First-principles data

## Pr2ZnSb4 (P-4m2)
r²SCAN results
shear modulus: 31 GPa
Young's modulus: 81 GPa

## Cu1 In1 Mg2 Se4 (I-4, tetragonal)
r²SCANh results
volume: 25.4 Å³ per atom

## B1 Ca3 N3 (P4/mmm, tetragonal)
r²SCAN results
lattice thermal conductivity in its best direction at 300 K by the Boltzmann equation in r2SCAN: 13.20 W/(m K)

## Ge1 Ir3 Y4 (Pmm2, orthorhombic)
r²SCAN results
lowest plasma frequency of any direction: 1.51 eV
highest plasma frequency of any direction: 3.29 eV
plasma frequency along a: 3.29 eV
plasma frequency along b: 2.47 eV
plasma frequency along c: 1.51 eV
root-mean-square Fermi velocity: 3.29 10⁵ m/s

## Cu2 Mg1 S3 Se1 Si1 (Pmn21, orthorhombic)
r²SCAN+rVV10 with independent particles and HSE06's gap results
Abbe number: 13.7
spread of the onset of absorption between polarisations: 0.18 eV
electronic permittivity by independent particles: 5.97
limiting solar efficiency of a film 500 nm thick: 4.3 %
absorption coefficient at 589 nm: 0.00 per μm

## Au1 La1 O2 (R-3m, rhombohedral)
HSE06 results
static permittivity: 12.4

## NbBr2Cl2 (Immm), (121) surface
r²SCAN+rVV10 results
surface energy: 0.25 J/m²

## O7 Ti2 Zn3(001) slab (Cmc21, orthorhombic)
r²SCAN results
surface energy: 1.25 J/m²

## ThRu (Cmcm)
Ziman's formula (on r²SCAN's electron-phonon coupling, with PBEsol's spin-orbit correction) results
rise of the phonon-limited resistivity with temperature at 300 K in r2SCAN, with any correction for spin-orbit coupling: 0.345 % per K

## ZnSc2Se4 spinel
r²SCAN results
density: 4.70 g/cm³
energy above competing phases: 14 meV/atom
cohesive energy: 4.44 eV/atom

## Co4 Mg1 Ti3 (R-3m, rhombohedral)
r²SCAN results
density: 6.34 g/cm³
energy above competing phases: 9 meV/atom
cohesive energy: 4.63 eV/atom
states at Fermi level: 0.33 per eV per atom

## BiCuTe2 (P3m1), temperature: 300
Boltzmann equation in r²SCAN results
mean lattice thermal conductivity at 300 K by the Boltzmann equation in r2SCAN: 1.18 W/(m K)
lattice thermal conductivity in r2SCAN at 300 K in the worst direction: 0.96 W/(m K)
ratio of the lattice thermal conductivity in r2SCAN at 300 K in the best direction to that in the worst: 1.36
mean width of the phonons, as a share of their frequency, in r2SCAN at 300 K: 5.1 %
share of the lattice thermal conductivity that is tunnelling between modes at 300 K by the Boltzmann equation in r2SCAN: 7.40 %

## CeTh3O8 (R-3m)
HSE06 results
theoretical least direct gap: 3.74 eV
theoretical band gap with spin-orbit coupling: 3.53 eV
density: 9.43 g/cm³
energy above competing phases: 7 meV/atom

## Mg1 Se1 Te1 Zn1 (R3m, rhombohedral), temperature: 300, mass of: Zn, mass: 112.4
Boltzmann equation in r²SCAN+rVV10, with Zn's mass set to 112.4 results
mean lattice thermal conductivity at 300 K by the Boltzmann equation in r2SCAN, with one element's mass changed: 11.12 W/(m K)
lattice thermal conductivity in its best direction at 300 K by the Boltzmann equation in r2SCAN, with one element's mass changed: 12.13 W/(m K)
lattice thermal conductivity in its worst direction at 300 K by the Boltzmann equation in r2SCAN, with one element's mass changed: 9.12 W/(m K)
ratio of the best direction's lattice thermal conductivity to the worst's at 300 K by the Boltzmann equation in r2SCAN, with one element's mass changed: 1.33
mean lattice thermal conductivity with one isotope of each element at 300 K by the Boltzmann equation in r2SCAN, with one element's mass changed: 11.76 W/(m K)
mean width of the phonons, as a share of their frequency, at 300 K by the Boltzmann equation in r2SCAN, with one element's mass changed: 0.87 %

## Hf1 Sc1 (Pmma, orthorhombic)
r²SCAN results
root-mean-square Fermi velocity: 2.54 10⁵ m/s
plasma frequency along a: 3.07 eV
plasma frequency along b: 3.15 eV
plasma frequency along c: 2.91 eV

## Hf4 N6 Th1 (Cmcm, orthorhombic)
r²SCAN+rVV10 results
least plasma energy over polarisations: 2.37 eV
ratio of the second-greatest to the greatest of the three principal plasma energies: 0.63
share of sunlight that a flat surface absorbs: 56 %
transmittance of daylight through a film 10 nm thick: 79 %
plasmonic quality −ε1/ε2 at 633 nm: 0.00
reflectance at 633 nm: 33 %

## Ni3 Sn1 (Pmmn, orthorhombic)
anisotropic Eliashberg theory in r²SCAN results
superconducting temperature by anisotropic Eliashberg theory in r2SCAN: 0.0 K

## Mo2 Sc5 (I4/mmm, tetragonal)
r²SCAN results
remark: the magnetic order is undecided
net moment: 0.36 μB per atom

## Zr2CuSi4 (Cmcm)
r²SCAN+rVV10 results
energy of formation: -0.62 eV per atom

## In1 Te2 (Cmcm, orthorhombic)
HSE06 results
theoretical band gap: 0.00 eV

## CaNiAs2O7 (P-1), (010) surface
r²SCAN+U results
ionization potential: 7.55 eV

## B19 WIr(001) slab
r²SCAN results
work function: 5.11 eV

## Sr2Ti3O8 (C2/m)
r²SCAN results
density: 4.84 g/cm³
energy above competing phases: 28 meV/atom
cohesive energy: 6.50 eV/atom

## Pr1 Sb1 Te1 (P4/nmm, tetragonal)
GGA-PBEsol results
energy of formation: -1.21 eV per atom

## LuIrSn (P-62m)
r²SCAN, with independent particles results
film's extinction coefficient k at 193 nm: 2.21
film's refractive index n at 193 nm: 1.55
thickness for an optical density of 3 at 193 nm: 49 nm

## CoV2S4 (C2/m)
r²SCAN+DMFT at 600 K with no U on the anions and a fixed double counting results
daylight transmittance of a metal's 10 nm film by DMFT: 41 %
paramagnet's gap in DMFT's optics: 0.0 eV
weight of the conductivity under 0.5 eV by DMFT, as a share of the bands': 82 %
absorption coefficient at 5000 nm by DMFT: 20.8 per μm
reflectance at 5000 nm by DMFT: 79 %
solar absorptance of a flat surface by DMFT: 56.2 %

## Ge1 Pt5 (C2/m, monoclinic)
r²SCAN results
volume: 15.3 Å³ per atom

## CuAlTeSe (Cc)
r²SCAN results
lattice thermal conductivity in its best direction at 300 K by the Boltzmann equation in r2SCAN: 7.44 W/(m K)

## Cr4 O9 P2 (P21/c, monoclinic)
r²SCAN+U results
free path beyond which half of the heat is carried at 300 K by the Boltzmann equation in r2SCAN+U: 22.4 nm
share of the heat-carrying phonons' scattering that is by four-phonon collisions at 300 K by the Boltzmann equation in r2SCAN+U: 10.2 %

## Cd1 O4 Zn3 (P-43m, cubic)
r²SCAN results
theoretical band gap: 0.73 eV
experiment: Cd1 O4 Zn3 (alloy, P63mc): band gap = 2.46 eV (film, near-band-edge luminescence)

## Cs1 Er1 S4 Si1 (P212121, orthorhombic)
HSEsol results
remark: without LO-TO splitting
top optical phonon: 582 cm⁻¹

## Mn1 O12 Sb4 (P1, triclinic)
Boltzmann equation in the hybrid HSE06 results
remark: without scattering by spins
ratio of the best direction's lattice thermal conductivity to the worst's at 300 K by the Boltzmann equation in HSE06: 1.78
lattice thermal conductivity in its worst direction at 300 K by the Boltzmann equation in HSE06: 11.54 W/(m K)
mean lattice thermal conductivity in HSE06 at 300 K: 15.33 W/(m K)